Computed values

According to HISS, an isolated sheet of Sn2CdPbS4 (space group Pm, No. 6) (2 layers) has a calculated energy gap of 0.18 eV.
According to BEEF-vdW, the (0 0 1) facet of Sc4O5 (space group I4/m, No. 87) (8.6 Å film) has a calculated energy gap of 0.00 eV.
According to HSE06 hybrid DFT, Nb2TiGe6 (space group C222, No. 21) has a calculated energy gap of 0.00 eV.
According to optPBE-vdW, CaCsSbCl6 (space group P312, No. 149) has a calculated energy gap of 3.57 eV.
At the GW (G0W0@PBEsol) level, Cu4C4N4Se3S (space group R3m, No. 160) shows a calculated energy gap of 2.84 eV.
At the HSE06 hybrid DFT level, ZnHgBe2Te4 (space group Cm, No. 8) shows a calculated energy gap of 1.49 eV.
According to r²SCAN+D3(BJ)-ATM, the (1 0 1) facet of Ti5GeSb2 (space group I4/mcm, No. 140) (4.6 Å film) has a calculated energy gap of 0.00 eV.
At the TASK level, TlCaBr3 (space group P21/m, No. 11) shows a calculated energy gap of 5.54 eV.
According to r²SCAN+SOC, SmOF (space group Pnma, No. 62) has a calculated energy gap of 0.79 eV.
At the HISS level, the (1 1 0) facet of ZnRuZr2 (space group P4/mmm, No. 123) (11.5 Å film) shows a calculated energy gap of 0.00 eV.
At the HSE03 level, a (0001) film of CoCu4 (about 10 Å thick ({111} on the underlying cubic axes), with Ag for the outermost Cu) shows a calculated energy gap of 0.00 eV.
According to HSE12s, the (100) surface of BaZrWN4 (space group P21/m) (10.9 Å film) has a calculated energy gap of 2.39 eV.
According to HSE06 hybrid DFT, the (10-10) facet of Zn3Cd2MgS6 (space group P31m, No. 157) (5.9 Å film) has a calculated energy gap of 3.55 eV.
According to r2SCAN meta-GGA, the (1 0 0) facet of Pt2RhB (space group Pmmn, No. 59) (5.6 Å film) has a calculated energy gap of 0.00 eV.
According to HISS, the (10-10) surface of AgAlO2 (space group P63/mmc) (10.0 Å film) has a calculated energy gap of 3.23 eV. As measured, bulk AgAlO2 (Pna21) has a band gap of 2.95 eV (powder).
According to HSE06 hybrid DFT, the (0 0 1) facet of Pd2Te (space group I4/mmm, No. 139) (12.3 Å film) has a calculated energy gap of 0.00 eV.
At the optPBE-vdW level, an isolated sheet of Ni2TeSe3 (space group R-3m, No. 166) (2 layers) shows a calculated energy gap of 0.00 eV.
At the HSE06 hybrid DFT level, the (1 1 0) facet of Fr5Br2I3 (space group C2/m, No. 12) (10.1 Å film) shows a calculated energy gap of 4.23 eV.
At the N12-SX level, a film with its surfaces parallel to the (001) planes of HfIn2O5 (about 11 Å thick (on the ordered crystal's own axes), with Ga for the outermost In) shows a calculated energy gap of 3.94 eV.
At the r2SCAN meta-GGA level, the (0 0 1) facet of CrRb2Cl4 (space group I4/mmm, No. 139) (7.9 Å film) shows a calculated energy gap of 0.00 eV.
At the HSE06 hybrid DFT level, ZnMgS2 (space group Pmc21, No. 26) shows a calculated energy gap of 3.88 eV.
At the HSE06 hybrid DFT level, a film with its surfaces parallel to the (110) planes of ZnCd2Se3 (about 8 Å thick ({21-30} on the underlying hexagonal axes), with Te for the outermost Se) shows a calculated energy gap of 2.61 eV.
According to BLYP, Sr6AlGaO2 (space group Fm-3m) has a calculated energy gap of 0.00 eV.
At the HISS level, SnGaAu4Sb2 (space group I4/mmm, No. 139) shows a calculated energy gap of 0.00 eV.
At the HSE06 hybrid DFT level, a film with its surfaces parallel to the (10-10) planes of CuSe2 (about 10 Å thick, with Te for the outermost Se) shows a calculated energy gap of 0.00 eV.
According to DFT-LDA, the (0 0 1) facet of IrTaSi (space group Pnma, No. 62) (3.6 Å film) has a calculated energy gap of 0.00 eV.
According to HISS, an isolated sheet of NiCl2 (space group P63mc, No. 186) (2 layers) has a calculated energy gap of 5.09 eV. Measurements on bulk NiCl2 (phase not stated) find a band gap of 4.7 eV (charge-transfer gap).
At the HISS level, the (1 0 1) facet of Ti6CSb2 (space group Fm-3m, No. 225) (9.6 Å film) shows a calculated energy gap of 0.00 eV.
At the SOGGA level, HfZrNi2Ge2 (space group Pmn21) shows a calculated energy gap of 0.00 eV.
According to HSE12s, NbOBr2 (space group P-1) has a calculated energy gap of 1.78 eV.
According to AM05, NiRhV6 (space group Pm-3, No. 200) has a calculated energy gap of 0.00 eV.
At the r2SCAN meta-GGA level, a film with its surfaces parallel to the (100) planes of V5TaC4 (about 12 Å thick (on the ordered crystal's own axes), with Nb for the outermost V) shows a calculated energy gap of 0.00 eV.